DFT results

Task: estimate the HSE06 hybrid DFT result for Mg4ZnS4Se (R3m).
Answer: computed smallest direct gap 3.311 eV

Q: What does HSE06 hybrid DFT give for Ni2Cu4Al9 (P-3m1)?
A: The computed band gap is 0.00 eV.

Q: What does r2SCAN meta-GGA give for Zr3Pt2Ni (P2_1/m)?
A: The volume is 18.3 Å³ per atom.

Q: What does DFT-LDA give for CrS2 (I-42d)?
A: The magnetic moment is 0.64 μB per atom.

Task: estimate the PET-OMAD-S (machine-learned potential) result for KSrCO3F (P-6m2) (-3% biaxial strain parallel to (0001)).
Answer: volume 15.1 Å³ per atom
Experiment gives unstrained KSrCO3F (P-6m2) a volume of 16.07 Å³/atom (293 K, diffraction).

Q: What does r2SCAN meta-GGA give for Ba2TlP2 (Cmc2_1)?
A: The volume is 33.0 Å³ per atom.

Q: What does r2SCAN meta-GGA give for CsSrBi (P4/nmm) (at a pressure of 2 GPa)?
A: The electron effective mass is 0.20 electron masses.

Q: What does DFT-LDA give for LaTeSe2O (P4/nmm)?
A: The density of states within about 0.2 eV of the Fermi level is 0.166 states/eV per atom.

Q: What does DFT (PBEsol) give for K2CdSn (Cmcm)?
A: The bulk modulus is 15 GPa.

Task: estimate the DFT (PBEsol) result for TaMoIr2Co4 (Cmmm) (uniaxial strain ∥ [001]: +1.5%).
Answer: longest distance from Co to its first shell of neighbours 2.631 Å and mean transverse strain -0.484 %

Task: estimate the r2SCAN meta-GGA result for okayamalite (Ca2B2SiO7) (remark: doubtful).
Answer: hole mass (harmonic mean over directions) 3.580 m_e

Task: estimate the MACE-MPA-0 (machine-learned potential) result for Y2Fe2CGe2 (C2/m).
Answer: lowest optical phonon at the zone centre (negative if imaginary) 101.2 cm⁻¹

Task: estimate the r2SCAN meta-GGA result for Ta4OsFe3 (P4/mmm).
Answer: elastic constant C13 176.5 GPa, elastic constant C33 350.6 GPa, elastic constant C44 90.93 GPa, largest spin moment on one atom 1.913 μB, Poisson's ratio (Hill average) 0.331 and longitudinal speed of sound in a polycrystal 4.831 km/s

Q: What does HSE06 hybrid DFT give for ScPt5Sb (P4/mmm)?
A: The density of states within about 0.2 eV of the Fermi level is 0.088 states/eV per atom, the shear modulus (Hill average) is 81.23 GPa, the Young's modulus (Hill average) is 214.2 GPa, the elastic constant C11 is 281.0 GPa, the elastic constant C12 is 150.0 GPa and the elastic constant C13 is 158.2 GPa.

Q: What does AM05 give for Ti2PdAg (Fm-3m)?
A: The density of states within about 0.2 eV of the Fermi level is 1.633 states/eV per atom, the mean Fermi velocity is 2.283 10⁵ m/s and the largest spin moment on one atom is 0.000 μB.

Q: What does r2SCANh give for C12Cl8N4O2 (C2/m)?
A: The computed band gap is 1.75 eV.